We ran PBEsol on rhombohedral MnPdTi$_{2}$O$_{6}$ in R3, No. 146 (remark: doubtful) and found that its DOS within ~0.2 eV of E$_{F}$ is 0.249 states/eV per atom and its spin polarization near the Fermi level is 97.32 %. We ran PBE on CsCl-type MgRh in Pm-3m and found that its C$_{44}$ is 73.87 GPa. We ran LDA on hexagonal Be$_{2}$Hf$_{2}$AlSb in P$\bar{6}$m2, No. 187 (+0.8% biaxial strain in the (0001) plane) and found that its computed energy gap is 0.0 eV. We ran vdW-DF-C09 on orthorhombic Li$_{7}$Pb$_{2}$ in Cmmm, No. 65 (-0.75% uniaxial strain along [100]) and found that its DOS within ~0.4 eV of E$_{F}$ is 0.188 states/eV per atom. When LaTaO4 in P-4m2 is calculated with r2SCAN, the mass density is 8.477 g/cm3, the average nearest-neighbor distance ⟨d$_{NN}$⟩ is 2.157 Å, the unit-cell edge length a is 3.610 Å, the cell parameter along the c axis is 5.768 Å and the mean distance d$_{avg}$ of the 4 nearest atoms from the La site is 2.291 Å. When cubic ordered AlSb$_{0.75}$As$_{0.25}$ in P$\bar{4}$3m, No. 215 is calculated with HSE06, the computed energy gap is 1.4 eV. When rutile-type iron difluoride (+2% biaxial strain in the (001) plane, other dimensions held) is calculated with HSE06, the computed direct band gap is 3.864 eV and the largest local magnetic moment (spin contribution) is 3.733 Bohr magnetons. In the lab, unstrained FeF2 (rutile, P42/mnm) shows an ordered moment of 4.05 μB (powder, for Fe, neutron diffraction). We ran MACE-MPA-0 (machine-learned potential) on Cd2SSe in P3m1 (-3.6% biaxial strain in the (0001) plane, other dimensions held) and found that its elastic strain energy is 24.70 meV/atom and its half-trace of the in-plane stress tensor (compression negative) is -4.204 GPa. When a nanosheet of molybdenum(IV) telluride (MoTe$_{2}$) (+0.5% biaxial strain in its plane) is calculated with PBE, the elastic strain energy is 0.628 meV/atom and the average in-plane stress (tensile positive) is 0.519 N/m. When hexagonal manganese diboride (MnB$_{2}$) in P6/mmm, No. 191 is calculated with LDA, the DOS within ~0.4 eV of E$_{F}$ is 0.320 states/eV per atom and the largest local magnetic moment (spin contribution) is 1.986 Bohr magnetons. In experiments on MnB2 (P6/mmm), the ordered moment is 2.6 μB (powder, for Mn, neutron diffraction). When cubic Ba$_{2}$ZrMoO$_{6}$ in Fm$\bar{3}$m, No. 225 (-3.6% uniaxial strain along [111]) is calculated with LDA, the total magnetic moment per atom is 0.0 μ_B/atom. When monoclinic Mg$_{3}$Zn$_{2}$Cd$_{3}$Se$_{8}$ in Pm, No. 6 is calculated with PBE, the hole eff. mass (directional harmonic avg.) is 0.317 m0. We ran PET-OMAD-S (machine-learned potential) on ReO3-type molybdic anhydride in Pm$\bar{3}$m, No. 221 (on the lattice of ReO3) and found that its longitudinal sound velocity v$_{l}$ (polycrystalline) is 9.537 km/s, its transverse elastic wave velocity in the polycrystal is 5.151 km/s and its Debye temperature (elastic) is 724.9 K. In the lab, unstrained MoO3 (Pnma) shows a Debye temperature of 340 K (calorimetric, specific heat). We ran PBEsol on tetragonal La$_{2}$TiGaO$_{6}$ in P4/mmm, No. 123 (at 15 GPa) and found that its largest local magnetic moment (spin contribution) is 0.282 Bohr magnetons. We ran PBE+D3(BJ) on MgAl2S2Se2 in R-3m (-2.4% biaxial strain in the (0001) plane) (remark: without LO-TO splitting) and found that its highest phonon wavenumber at q = 0 (without LO–TO splitting) is 587 cm-1. When β-trisilicon tetranitride is calculated with r2SCAN, the Hill shear modulus is 131.4 GPa, the VRH Young's modulus is 336.4 GPa, the C$_{11}$ is 438.3 GPa, the C$_{12}$ is 197.8 GPa and the C$_{13}$ is 113.5 GPa. As measured, it has a shear modulus of 123 GPa (β), a Young's modulus of 310 GPa (ceramic, hot-pressed, Si3N4 > 95%), a C11 of 433 GPa (single crystal, Brillouin scattering), a C12 of 195 GPa (β, single crystal) and a C13 of 127 GPa (β, single crystal). We ran PBE on hexagonal ZrNb$_{5}$N$_{6}$ in P$\bar{6}$m2, No. 187 and found that its computed energy gap is 0.0 eV. When calcite-type ScBO3 in R-3c is calculated with PBEsol, the lowest optical-branch frequency at the BZ center (negative for an imaginary mode) is 175.3 cm-1, the average electronic part of the relative permittivity is 3.954 and the long-wavelength refractive index n$_{∞}$ averaged over polarisation directions is 1.988. In the lab, ScBO3 (R-3c) shows a refractive index of 1.78 (calcite type, along c). When hexagonal Hf$_{3}$Al$_{3}$C$_{5}$ in P6$_{3}$/mmc, No. 194 (+2% biaxial strain in the (0001) plane) is calculated with PBEsol, the DOS within ~0.4 eV of E$_{F}$ is 0.088 states/eV per atom, the elastic strain energy is 14.49 meV/atom and the half-trace of the in-plane stress tensor (compression negative) is 9.555 GPa. When orthorhombic RuAsP in Pmn2$_{1}$, No. 31 (-2.25% uniaxial strain along [001]) is calculated with PET-MAD-S 1.6+D3(BJ) (machine-learned potential) (remark: without LO-TO splitting), the highest phonon wavenumber at q = 0 (without LO–TO splitting) is 453 cm-1. We ran GW (G0W0 from PBE) on orthorhombic indium monoiodide (InI) in Cmcm, No. 63 and found that its computed energy gap is 1.5 eV. When orthorhombic CaZrCo$_{5}$Ni$_{5}$ in Cmm2, No. 35 is calculated with MACE-MPA-0 (machine-learned potential), the lowest optical-branch frequency at the BZ center (negative for an imaginary mode) is -38.71 cm-1. We ran PBE on orthorhombic calcium trisulfide (CaS$_{3}$) in Pmm2, No. 25 (at 1 GPa) (remark: doubtful) and found that its DOS within ~0.2 eV of E$_{F}$ is 0.164 states/eV per atom. We ran r2SCAN on tetragonal ThNi$_{2}$P$_{2}$ in P4/nmm, No. 129 (+2.25% biaxial strain in the (100) plane, other dimensions held) and found that its DOS within ~0.2 eV of E$_{F}$ is 0.430 states/eV per atom, its elastic strain energy is 16.86 meV/atom and its half-trace of the in-plane stress tensor (compression negative) is 7.489 GPa.